DFT (PBE) run on ordered PbHf0.5Ti0.5O3 (space group I4/m) finished: unit-cell edge length a = 5.714 Å, unit-cell edge length c = 8.170 Å, mass density = 9.174 g cm⁻³, average nearest-neighbor distance ⟨d_NN⟩ = 2.136 Å, shortest bond length from Ti to its first coordination sphere = 1.987 Å, maximum first-shell bond length around titanium = 1.989 Å
DFT (PBE) run on Li2Al4PtNi (space group R-3m) finished: mass density = 5.799 g cm⁻³, average nearest-neighbor distance ⟨d_NN⟩ = 2.551 Å, unit-cell edge length a = 4.239 Å, unit-cell edge length c = 20.73 Å, ⟨d⟩ from the Al site to its 8 NNs = 2.596 Å
PET-OMat-S (machine-learned potential) run on ordered Ba0.5Sr0.5TiO3 (space group I4mm), under +3.6% shear between [100] and [001] (remark: doubtful: the cells may differ in a second way, such as a distortion that only some of them made, so their differences needn't come from the stated change) finished: energy difference ΔE with respect to the unstrained lattice = 2.956 meV per atom, shearing stress (τ) = 2.852 GPa
PBE+D3(BJ) run on ordered Cd0.5Zn0.5S0.5Se0.5 (space group P3m1) finished: calculated minimum direct band gap = 0.635 eV [experiment: Cd0.5Zn0.5S0.5Se0.5 (wurtzite, P63mc): band gap = 2.45 eV (film, 300 K, optical transmission)]